Simulation summary

| Formula | Symmetry | Case | Theory | V/N [Å^3/atom] | measured |
|---|---|---|---|---|---|
| Au3Rb2Cs | P4/mmm | - | r2SCAN | 36 | - |
| NbHfSi2C4 | P3m1 | under biaxial strain of -0.75% in the (0001) plane | r2SCAN | 13 | - |
| VHfI6 | C2/m | under biaxial strain of -0.75% in the (0001) plane | CHGNet 0.3.0+D3(BJ) (machine-learned potential) | 34 | - |
| Cs3TeH | Pm-3m | - | SG4 | 39 | - |
| GaRh2CaSi | I4mm | under 5 GPa | r²SCAN+SOC | 17 | - |
| SnPdEr | P-62m | - | SevenNet-l3i5 (machine-learned potential) | 22 | - |
| NiCoB2 | Amm2 | - | PBEsol | 8 | - |
| 2H-tantalum disulfide | - | under biaxial strain of +1.5% in the (0001) plane | r²SCAN+D3(BJ) | 20 | unstrained TaS2 (P63/mmc): volume = 19.18 Å³/atom (diffraction) |
| GaVF6 | R-3 | - | HSE12s | 13 | - |
| La3GeS2 | Immm | - | PBEsol | 26 | - |
| ordered Sn0.5Ge2.5Pb | R3m | - | HSE12 | 29 | - |
| half-Heusler NiYSb | - | - | r2SCAN | 21 | volume = 20.96 Å³/atom (diffraction) |